| Crystal | Space group | System | Method | Remark | Result | experimental value |
|---|---|---|---|---|---|---|
| Cu2CdGe3S8 | C2 | - | r²SCAN | - | calculated density 3.95 g/cm³; decomposition energy (negative if stable) 44 meV/atom; cohesion energy 3.56 eV atom⁻¹ | - |
| silver aluminum sulfide (AgAl₅S₈) | Pmma, no. 51 | - | the study of doping limits (r²SCAN+rVV10, against HSE06's band edges) | - | upper limit of the Fermi level under n-type doping, measured down from the CBM 0.77 eV; p-type doping limit relative to the valence band maximum 0.38 eV; lesser of the p-type doping limit above E_V and the n-type doping limit below E_C 0.38 eV | - |
| Pt2GaGe | Pmc21 | - | r²SCAN | - | magnetic moment 0.0 Bohr magnetons per atom | - |
| Al₄Li₂₀H₇F₂₅ | R3, no. 146 | - | r²SCAN | - | theoretical energy band gap 6.1 eV | - |
| Nb4Ni3Ge7 | F222 | (100) surface, slab: large | r²SCAN | - | energy of hydrogen adsorption with the regularized-restored SCAN (r²SCAN) functional -0.58 eV; energy of nitrogen adsorption with the regularized-restored SCAN (r²SCAN) functional 0.02 eV; hydrogen adsorption energy minus nitrogen adsorption energy with the r2SCAN meta-GGA functional -0.60 eV | - |
| GeTe₂(011̄1) | P3̄m1, no. 164 | - | r²SCAN+rVV10 | - | surface formation energy 0.4 J/m2 | - |
| titanium molybdenum carbide (TiMoC₂) | R3̄m, no. 166 | - | r²SCAN | - | theoretical energy band gap 0.0 eV | - |
| yttrium nickel silicide (Y₃NiSi₃) | C2/m, no. 12 | - | r²SCAN | - | average energy of a set of vacancies 2.02 eV | - |
| K₄AgC₂N₄Br | Immm, no. 71 | - | r²SCAN+rVV10 | - | volume 18 Å³/atom | - |
| cobalt gallium boride (Co₁₀GaB₃) | Fm3̄m, no. 225 | - | r²SCAN | - | rigidity modulus 83 GPa; modulus of elasticity in tension 222 GPa | - |
| lithium ruthenium oxide (LiRuO₃) | C2/c, no. 15 | - | HSE06 | - | theoretical smallest valence-to-conduction band separation at the same k-point 2.44 eV | - |
| Mg₂K₄OSe₃(1 0 1) | Cm, no. 8 | - | r²SCAN | - | surface formation energy 0.3 J/m2 | - |
| palladium platinum selenide (PdPtSe₂) | P2₁/c, no. 14 | - | HSE06 | - | theoretical energy band gap 1.1 eV | - |
| AuGa6Br6Cl5 | P1 | - | rev-vdW-DF2 | - | volume 29 Å³/atom | - |
| LuAsO₄ | I4₁/amd, no. 141 | - | HSE06 | - | volume 13 Å³/atom | volume 12.53 Å³/atom (diffraction) |
| Cs₃CeP₂O₈ | P3̄m1, no. 164 | - | r²SCAN+U | - | volume 19 Å³/atom | - |
| delafossite AlAgO₂ | R3̄m, no. 166 | Zr replacing Al | the study of a defect (r²SCAN+rVV10, against HSE06's band edges) | - | ΔH_f of the defect at E_F = E_VBM + E_g/2 in its most favorable growth limit 2.37 eV | - |
| molybdenum chromium aluminum silicide (MoCrAl₃Si) | C2, no. 5 | - | r²SCAN | - | bulk modulus 140 GPa | - |
| intermetallic NbCuAg(112̄0) | P6̄m2, no. 187 | - | r²SCAN | - | surface formation energy 2.0 J/m2 | - |
| hollandite TiO₂ | - | - | HSE06 | - | theoretical energy band gap 4.2 eV | TiO2 (anatase, I41/amd): band gap 3.3 eV (powder, UV-vis diffuse reflectance) |
| yttrium aluminum oxide (Y₃AlO₆) | Pnma, no. 62 | (0 1 0) surface plane | r²SCAN | - | surface formation energy 1.4 J/m2 | - |
| calcium bismuth telluride (CaBi₂Te₄) | R3̄m, no. 166 | spin-unpolarized | r²SCAN+rVV10 | - | theoretical smallest valence-to-conduction band separation at the same k-point 1.04 eV | - |
| rhenium platinum germanide (RePt₆Ge) | Fm3̄m, no. 225 | - | r²SCAN | - | largest site-resolved magnetic moment 1.23 μ_B; μ_0M_s 0.00 T; modulus of the electron spin polarization P(E_F) 0.00 %; lowest energy among non-FM spin configurations, referenced to FM -5.6 meV per magnetic atom | - |
| bismuth magnesium sulfide (Bi₂MgS₄) | Fd3̄m, no. 227 | - | r²SCAN+rVV10 | - | volume 26 Å³/atom | - |
| titanium beryllium carbide (Ti₂Be₂C₃) | R3̄m, no. 166 | (011̄8) surface plane | r²SCAN | - | work function Φ 4.5 eV | - |
| CdCu₂GeS₄ | I4̄2m, no. 121 | - | r²SCAN | - | calculated density 4.62 g/cm³; decomposition energy (negative if stable) -5 meV/atom; cohesion energy 3.59 eV atom⁻¹ | CdCu2GeS4 (orthorhombic, Pmn21): density 4.6067 g/cm³ (X-ray density) |
| gold arsenide (AuAs₂) | Pbcn, no. 60 | (1 0 0) surface plane, slab: large | the study of adsorption in BEEF-vdW (on RPBE's structures) | - | BEEF-vdW ensemble standard deviation of the COOH adsorption energy 0.22 eV; BEEF-vdW ensemble standard deviation of the HCOO adsorption energy 0.28 eV; σ_BEEF-vdW(ΔE_ads(COOH) − ΔE_ads(HCOO)) 0.09 eV | - |
| Co₂ScO₅B(2 0 1) | Pbam, no. 55 | - | r²SCAN | may be polar | surface formation energy 1.1 J/m2 | - |
| Al₂Mg₂Te₂S₃ | P3̄m1, no. 164 | - | r²SCAN+rVV10 | - | enthalpy of formation -1.2 eV atom⁻¹ | - |
| Ca₃GeS₄ | Pmn2₁, no. 31 | - | HSE06 | - | theoretical energy band gap 1.7 eV | - |
| Mg2BeZn3P4 | P-3m1 | - | r²SCAN | - | rigidity modulus 46 GPa; modulus of elasticity in tension 117 GPa | - |
| ThPd₆LaSe₄S₄ | P23, no. 195 | - | r²SCAN | - | bulk modulus 103 GPa | - |